According to PET-OMat-S (machine-learned potential), La5Pb3Br (P63/mcm) has a bulk modulus K of 47 GPa. According to DFT (PBE), cubic perovskite PbSnO3 (remark: without LO-TO splitting) has a top zone-centre optical mode of 636 cm⁻¹. According to DFT-LDA, Cd3SeTe2 (P3m1) (under 1.5 GPa pressure) has an a-axis length of 4.410 Å, a lattice parameter c of 10.78 Å, a theoretical density of 6.141 g/cm^3, an average nearest-neighbor distance of 2.670 Å, a shortest bond length from Te to its first coordination sphere of 2.732 Å and a maximum first-shell bond length around tellurium of 2.757 Å. At the DFT (PBEsol) level, Fe2Rh3In (P-3m1) (+0.5% biaxial strain parallel to (11-20)) shows a strain perpendicular to the (11-20) plane of -0.473 %. According to vdW-DF-cx, ordered Mg0.4Zn0.6Se0.2Te0.8 (R3m) has a mean atomic volume of 29 Å³/atom. According to PBE+D3(BJ), ScSb3Se2Te4 (Pm) has a hole eff. mass (directional harmonic avg.) of 0.143 m0. According to WC, VFeCoNi (Pmmm) (remark: doubtful: it includes the strain energy of another functional's geometry) has a formation energy from the elements of -0.2 eV per atom. According to DFT (PBE), MnFe2Co8Ni (Cmm2) (-3.6% equibiaxial strain in (001), other strain components zero) has an average nearest-neighbor distance of 2.409 Å, a shortest bond length from Mn to its first coordination sphere of 2.427 Å and a maximum first-shell bond length around manganese of 2.510 Å. At the PET-OMat-S (machine-learned potential) level, ordered Sn0.2Si0.8C (P3m1) shows a mean atomic volume of 12 Å³/atom. At the r2SCAN meta-GGA level, HgInGaTe4 (I-4) shows a formation energy from the elements of -0.4 eV per atom. According to PET-OMAD-S (machine-learned potential), Cr4ZnSiC2 (P-6m2) (+1.6% biaxial strain in the (0001) plane) has a mean atomic volume of 11 Å³/atom. According to GFN1-xTB (tight binding), Pb4SnSe5 (I4/mmm) (+2.4% biaxial strain in the (001) plane) has a strain energy per atom of 25.59 meV atom⁻¹ and a mean in-plane stress (negative in compression) of 6.348 GPa. According to DFT (PBEsol), InGaSTe (Fmmm) (at 3 GPa) (remark: doubtful: the k-mesh, or the interpolation on it, may be too coarse) has a mean atomic volume of 23 Å³/atom. According to HSE06 hybrid DFT, GeC5 (P3m1) (+2.4% equibiaxial strain in (0001), other strain components zero) has a calculated Eg^dir of 3.673 eV. According to PET-OMat-S (machine-learned potential), La3FeAl2O9 (P4/mmm) has a G_VRH of 114.4 GPa, a VRH-averaged elastic modulus E of 275.9 GPa, a C11 of 285.8 GPa, a C12 of 92.19 GPa, a C13 of 88.16 GPa and a C33 of 295.0 GPa. According to DFT (PBEsol), a sheet of VTe2 has a magnetic moment of 0.3 μB/atom. At the DFT (PBEsol) level, LaIn2Sn (P4/mmm) (remark: doubtful: the k-mesh, or the interpolation on it, may be too coarse) shows a D(E) averaged from about 0.2 eV below to about 0.2 eV above EF of 0.649 states/eV per atom and a mean Fermi velocity ⟨vF⟩ of 4.860 10⁵ m/s. According to PET-OMat-S (machine-learned potential), MnFePd3Ni3 (Amm2) has a bulk modulus K of 158 GPa. At the DFT-LDA level, CuSe (P42/mmc) (remark: without LO-TO splitting) shows a top zone-centre optical mode of 275 cm⁻¹. As measured, CuSe (hexagonal CuSe, P63/mmc) has a highest zone-centre phonon of 262 cm⁻¹ (powder, micro-Raman spectroscopy). According to DFT (PBE), InAlN2 (Cm) has a hole eff. mass (directional harmonic avg.) of 0.501 m0. According to DFT (PBEsol), Ni2Ag3 (P-3m1) has a magnetic moment of 0.1 μB/atom. According to DFT (PBE), 4H-ZnS (-1.5% biaxial strain parallel to (0001)) has a static εr of 9. In the lab, unstrained ZnS (phase not stated) shows a static permittivity of 8.32. At the PET-OMat-S (machine-learned potential) level, ordered Mg0.25Cd0.75Te (Pm) shows a mean atomic volume of 36 Å³/atom. According to Tersoff (force field), ordered Ge0.25Si0.75 (R3m) (under 4 GPa pressure) has a mean atomic volume of 20 Å³/atom. According to r2SCAN meta-GGA, AlSb (F-43m) has a mean atomic volume of 30 Å³/atom. In experiments on AlSb (F-43m), the volume is 28.86 Å³/atom (diffraction). At the DFT (PBEsol) level, CsKF2 (R-3m) (at 2 GPa) shows a bulk modulus K of 38 GPa. At the HSE06 hybrid DFT level, a nanosheet of CoCl2 shows an E_vac − E_CBM of 4.0 eV. At the DFT (PBE) level, Fe (I4/mmm) (+2.4% biaxial strain parallel to (001)) shows an a-axis length of 2.475 Å, a lattice parameter c of 3.619 Å, a theoretical density of 8.365 g/cm^3, an average nearest-neighbor distance of 2.475 Å, a shortest bond length from Fe to its first coordination sphere of 2.475 Å and a maximum first-shell bond length around iron of 2.517 Å. Measurements on unstrained Fe (alpha, Im-3m) find a density of 7.874 g/cm³. According to GW (G0W0@PBE), LiBaF3 (Pm-3m) (+3% shear strain between [110] and [001]) has a calculated band-gap energy of 9.8 eV. Experimentally, unstrained LiBaF3 (Pm-3m) has an optical gap of 10.08 eV (single crystal, VUV absorption edge). According to WC, FeNi3S8 (R-3) (remark: doubtful: it includes the strain energy of another functional's geometry) has a formation energy from the elements of -0.4 eV per atom. At the PW91 level, rhombohedral Sb (R-3m) (remark: doubtful) shows a D(E) averaged from about 0.4 eV below to about 0.4 eV above EF of 0.174 states/eV per atom. At the r2SCAN meta-GGA level, ordered Mg0.125Cd0.5Zn0.375O (Pm) (ε_[001] = +1.2%, uniaxial) shows a hole eff. mass (directional harmonic avg.) of 0.457 m0, a strain energy per atom of 0.495 meV atom⁻¹ and a uniaxial stress (tension positive) of 1.005 GPa.